First-principles data

| formula | symmetry | system | theory | remark | maximum zone-center phonon frequency (no LO-TO splitting) [cm⁻¹] | expt. |
|---|---|---|---|---|---|---|
| Al2P | P-3m1, #164 | - | LDA | without LO-TO splitting | 363 | - |
| lutetium borate (LuBO3) | Pmmn, #59 | - | GGA-PBEsol | without LO-TO splitting | 1456 | - |
| LaZn3Si | P4mm | - | MACE-MPA-0 (machine-learned potential) | without LO-TO splitting | 301 | - |
| AlPOSe3 | P1 | - | r2SCAN+D3(BJ) | without LO-TO splitting | 965 | - |
| Al3IrCo2 | P4/mmm, #123 | - | r²SCAN | without LO-TO splitting | 425 | - |
| Nb2TiSrO8 | C2/m, #12 | - | HSE | without LO-TO splitting | 943 | - |
| Ta3Ge2Si4 | C222, #21 | - | GGA-PBEsol | without LO-TO splitting | 405 | - |
| Al3NbTi2 | P-6m2, #187 | - | GGA-PBEsol | without LO-TO splitting | 342 | - |
| h-BN | P63/mmc | +1.5% uniaxial strain along [1-100], other dimensions held | LDA | without LO-TO splitting | 1359 | unstrained BN (hexagonal, AA' stacking, P63/mmc): highest zone-centre phonon = 1366 cm⁻¹ (Raman spectroscopy) |
| Ba2SrCaSb2 | P-4m2 | - | r²SCAN | without LO-TO splitting | 171 | - |
| Zr2Al | I4/mcm | +4.5% uniaxial strain along [100], other dimensions held | MACE-MPA-0 (machine-learned potential) | without LO-TO splitting | 228 | - |
| AlCu3S4 | I-42m, #121 | +2.25% strain along the [001] axis, no transverse cell relaxation | r²SCAN | without LO-TO splitting | 417 | - |
| NbTa | Fd-3m, #227 | - | MACE-MPA-0 (machine-learned potential) | without LO-TO splitting | 189 | - |
| AlGa3PAs3 | Pmm2, #25 | (001) biaxial strain, ε = -1.5% | r²SCAN | without LO-TO splitting | 429 | - |
| Nb4B2SnTe | P-6m2 | +2.4% uniaxial strain along [11-20], other dimensions held | GGA-PBEsol | without LO-TO splitting | 629 | - |
| Pd2YAg | P4/mmm, #123 | - | HSEsol | without LO-TO splitting | 194 | - |
| Au3LaB | Pm-3m, #221 | - | GGA-PBEsol | without LO-TO splitting | 284 | - |
| Pb4SSe2Te | R3m | at 2 GPa | r²SCAN | without LO-TO splitting | 207 | - |
| chalcostibite copper antimony disulfide | - | - | GGA-PBEsol | without LO-TO splitting | 343 | CuSbS2 (chalcostibite, Pnma): highest zone-centre phonon = 335 cm⁻¹ (film, Raman) |
| Heusler AlCu2Ti | - | +2% biaxial strain in (110), no Poisson relaxation | EAM (force field) | without LO-TO splitting | 234 | - |
| InAu2Ba2 | Immm, #71 | - | GGA-PBEsol | without LO-TO splitting | 106 | - |
| AlB2P2Sb | P3m1, #156 | - | GGA-PBEsol | without LO-TO splitting | 705 | - |
| ZnSeF | C2, #5 | (001) biaxial strain, ε = +2.4% | HSE | without LO-TO splitting | 498 | - |
| MgCd2ZnSe4 | R3m | - | r²SCAN | without LO-TO splitting | 305 | - |
| B2AsN | P-4m2, #115 | (001) biaxial strain, ε = +0.5% | MACE-MPA-0 (machine-learned potential) | doubtful: it relaxed to a cell whose proportions differ from the given one's by over 8%; without LO-TO splitting | 772 | - |
| In2Cd2Ag2TeSe5 | P1, #1 | with the lattice vectors of Ag2Zn2In2TeSe5 | r²SCAN | without LO-TO splitting | 241 | - |
| PtSn3S7Te | R3m, #160 | - | MACE-MPA-0 (machine-learned potential) | without LO-TO splitting | 328 | - |
| In3Al2N4As | R3m | -2% biaxial strain in the (10-10) plane | PET-OMat-S (machine-learned potential) | without LO-TO splitting | 744 | - |
| TiO | P-62m | +3% biaxial strain in the (0001) plane | GGA-PBEsol | without LO-TO splitting | 540 | - |
| YFeSi | P4/nmm | - | SevenNet-l3i5 (machine-learned potential) | without LO-TO splitting | 354 | - |
| GaIn3P3As | Cm, #8 | +2.4% biaxial strain in (001), no Poisson relaxation | PET-MAD-S 1.6 (machine-learned potential) | without LO-TO splitting | 321 | - |
| MgPdSr | P-6m2, #187 | - | GGA-PBEsol | without LO-TO splitting | 262 | - |